Simulation summary

According to r2SCAN meta-GGA, NbPd₂Te₃ (P2₁/m) has a magnetic moment per atom of 0.0 μB per atom.
According to r2SCAN meta-GGA, Y10Tl4C3 (I4/mmm) (remark: the magnetic order is undecided) has a magnetic moment per atom of 0.1 μB per atom.
According to r2SCAN meta-GGA, hexagonal FeGe (P6/mmm) (remark: the magnetic order is undecided) has a magnetic moment per atom of 0.0 μB per atom. In experiments on FeGe (cubic B20, P213), the saturation moment per atom is 0.5 μB.
According to HSE06 hybrid DFT, PbCd₁₆Zn₁₅Se₃₂ (I4̄m2) has a magnetic moment per atom of 0.0 μB per atom.